Simulation summary

HSE06@PBE gives MgZn2O3 [Cm] (Cm configuration, 50% heteroatomic pairs) a calculated band gap of 3.4 eV. Experiment gives MgZn2O3 (alloy, P63mc) a band gap of 3.99 eV (film, optical transmission).
DFT-HSE06 predicts that InAlO3 [R3c] (biaxial ε_∥ = +1.5%, (11-20) plane) has a calculated band gap of 4.0 eV.